{"compound": "Sc2InSe", "space_group": "P63/mmc", "system": "Pb substituting for In, 1 in 8", "method": "r2SCAN+rVV10", "mean density of states in a window of roughly ±0.4 eV centred on E_F [states/eV per atom]": 0.528}
{"compound": "Fe3Ge", "space_group": "Pm-3m, #221", "method": "GGA-PBEsol", "mean density of states in a window of roughly ±0.4 eV centred on E_F [states/eV per atom]": 0.931, "spin polarization P close to the Fermi level [%]": -52.16, "maximum site-projected spin moment [Bohr magnetons]": 2.140, "experiment": "ordered moment 2.2 μB (for Fe, by magnetisation measurements)"}
{"compound": "Cu2S2Se2SiZn", "space_group": "C2, #5", "system": "Ni_{Cu} defect, on 1 of 8 sublattice sites", "method": "GGA-PBEsol", "total magnetic moment per cell [Bohr magnetons]": 0.905, "maximum site-projected spin moment [Bohr magnetons]": 0.555}
{"compound": "NdS6Y3", "space_group": "P2_1/m, #11", "method": "HSE", "net spin moment [μB per atom]": 0.30}
{"compound": "Al2BeN4Si", "space_group": "I-42m, #121", "system": "Cd_{Al} defect, on 1 of 16 sublattice sites", "method": "r²SCAN", "total magnetic moment per cell [Bohr magnetons]": 1, "maximum site-projected spin moment [Bohr magnetons]": 0.129}
{"compound": "Ag6Au8Pt", "space_group": "R-3, #148", "system": "(0001) slab, 11.6 Å thin film", "method": "HSE", "computed band gap E_g [eV]": 0.00}
{"compound": "GeSi2Ta3Ti3", "space_group": "P-62m, #189", "method": "HISS+SOC", "computed band gap E_g [eV]": 0.00}
{"compound": "Ta5B2Si", "space_group": "Fmmm", "system": "Ge substituting for Si, 1 in 4", "method": "GGA-PBEsol", "ΔE_sub [eV]": 0.60}
{"compound": "BaGaIrSr", "space_group": "R3m, #160", "system": "(11-20) slab, 4.3 Å thin film", "method": "HSEsol+SOC", "remark": "doubtful: it includes the strain energy of another functional's geometry", "surface energy σ [J/m²]": 0.55}
{"compound": "W3VS6Se2", "space_group": "Imm2", "system": "As substituting for S (next to 3 W), 1 in 12", "method": "r²SCAN", "remark": "doubtful: it includes the strain energy of another functional's geometry", "ΔE_sub [eV]": 2.27}
{"compound": "AlCs2F5", "space_group": "P4/mmm, #123", "system": "Si_{Al} defect, on 1 of 4 sublattice sites", "method": "r2SCAN+rVV10", "ΔE_sub [eV]": 4.38}
{"compound": "S5TeZn6", "space_group": "R3, #146", "method": "r2SCAN+D4", "computed largest E_g near the Fermi energy [eV]": 2.297, "computed E_gap (HOMO-LUMO) [eV]": 2.297}
{"compound": "BiInSe3", "space_group": "Pnma, #62", "system": "(100) slab, 4.9 Å thin film", "method": "HISS", "computed smallest direct gap [eV]": 1.796}
{"compound": "CoLa2Si", "space_group": "R3m, #160", "system": "(11-20) slab, 10.1 Å thin film", "method": "MVS", "mean density of states in a window of roughly ±0.2 eV centred on E_F [states/eV per atom]": 0.802}
{"compound": "Ge2Ni5", "space_group": "Cccm, #66", "system": "neutral Ni_{Ge} defect, simulation box of 28 atoms", "method": "mBEEF", "mean density of states in a window of roughly ±0.4 eV centred on E_F [states/eV per atom]": 0.885}
{"compound": "Pb3SeTe2", "space_group": "P4/nmm, #129", "system": "(001) slab, 18.8 Å thin film", "method": "GGA-PBEsol", "computed band gap E_g [eV]": 0.58}